Calculated properties

We ran DFT (r2SCAN) on the (11-23) surface plane of La3O3Se in R-3 and found that its surface energy is 0.6 J/m2. We ran DFT (r2SCAN) on the (130) surface plane of lanthanum indium nitride (La3InN) in Cmcm and found that its surface energy is 0.7 J/m2. When Ba8Sr7ZrO4(O2)14 in P1 is calculated with DFT (r2SCAN), the formation energy is -2.1 eV/atom. In experiments on Cu2ZnSnS4 (I-4), the volume is 20.02 Å³/atom (293 K, diffraction). When Cu2ZnSnS4 in I-4 is calculated with HSE06+D3, the volume is 19 Å³/atom.